α-Ga2O3, -3% biaxial strain parallel to (0001) by PBEsol => volume 9.4 Å³/atom [lab value: unstrained Ga2O3 (C2/m): volume 10.44 Å³/atom (273 K, diffraction)]
Zr2Ti2VN5 (R3m, No. 160) by PET-OMat-S (machine-learned potential) => formation energy -1.59 eV/atom